In experiments on LaSb2 (Cmce), the formation enthalpy is -276 kJ/mol (300 K, direct-reaction isoperibol calorimetry). rVV10 gives lanthanum diantimonide (P4/nmm) (remark: doubtful: it includes the strain energy of another functional's geometry) an E_f of -0.7 eV/atom.

AM05 gives iron (Fm3̄m) a D(E) averaged from about 0.2 eV below to about 0.2 eV above E_F of 1.622 states/eV per atom, an avg. Fermi velocity v_F of 3.762 10⁵ m/s and a spin polarisation in the vicinity of the Fermi level of -7.14 %.